1. MnFeNi2 [Pmmm], -0.75% biaxial strain in the (010) plane: MEAM (force field) V/N 11.5 Å3/atom
2. 1T-HfS2 [P-3m1, #164], biaxially strained by -1% in the (0001) plane: PBE+D3(BJ) lowest optical-branch frequency at the BZ center (negative for an imaginary mode) 153.7 cm-1, mean electronic dielectric constant ε∞ 9.377, directionally averaged long-wavelength refractive index 3.062; vs experiment: unstrained HfS2 (CdI2 type, P-3m1): electronic permittivity 5.3 (in the basal plane, 298 K, infrared reflectance); unstrained HfS2 (P-3m1): refractive index 2.49
3. SnBiAg2 [P-6m2, #187]: PET-MAD-S 1.6 (machine-learned potential) bulk modulus B 64 GPa
4. Ni3Co [Cmmm, #65]: PBEsol V/N 10.4 Å3/atom
5. TiC [P63/mmc, #194], biaxially strained by -2% in the (10-10) plane: PBEsol V/N 11.6 Å3/atom; vs experiment: unstrained TiC (Fm-3m): volume 10.13 Å³/atom (diffraction)
6. YGe2TaO6 [Fm-3m, #225]: PBEsol formation enthalpy -1.98 eV atom⁻¹
7. Zr3HfO8 [P-4m2, #115]: PBEsol+SOC (remark: doubtful) hole effective mass (harmonic mean over directions) 1.587 mₑ
8. Sb2STe2 [R3m, #160]: PBEsol+D3(BJ) Hill shear modulus 31.81 GPa, VRH Young's modulus 79.74 GPa, elastic stiffness coefficient c11 98.54 GPa, elastic stiffness coefficient c12 29.28 GPa, elastic stiffness coefficient c13 39.41 GPa
9. IrSb3 [Im-3, #204], uniaxial [111] strain of -2.4%: PBEsol lowest optical-branch frequency at the BZ center (negative for an imaginary mode) 79.90 cm-1
10. face-centered cubic Co: PBE+D2 V/N 10.4 Å3/atom; vs experiment: volume 11.13 Å³/atom (291 K, diffraction)
11. HfZrO4 [Pc]: PBE hole effective mass (harmonic mean over directions) 1.931 mₑ
12. NbTaK6S16 [C2, #5]: PBE S-site bond distance averaged over the first neighbor shell 2.088 Å